Compound; Space group; Case; Functional; Result; measured
B1 zinc(II) oxide; -; carriers: electrons; PBEsol, with HSE06's band energies; "mobility of electrons along the most favourable axis, calculated with full matrix elements 410 cm²/(V s); μ(m*_DOS/m_0)^(3/2) for electrons 45 cm²/(V s); electron momentum scattering time 55 fs; abs(S) at n_e = 10¹⁸ cm⁻³ (same model) 260 μV K⁻¹; acoustic-phonon resistivity share ρ_ac/ρ for electrons (nearest 5%) 0.0 %; HSE06 electron DOS effective mass 0.23 m_e"; -
Mg6Ni16P7; Fm-3m, #225; compare: mixture; LDA against the same mixture; LDA energy relative to the mixture of competing phases 2 meV atom⁻¹; -
LaRu2AlGe; I4mm, #107; -; DFT-r2SCAN; "calculated density 7.75 g cm⁻³; cohesive energy 5.44 eV per atom; density of states at the Fermi level 0.281 per eV per atom"; -
HIO3; P212121; -; r2SCAN+D4; cell volume per atom 13 Å³ per atom; volume = 12.63 Å³/atom (diffraction)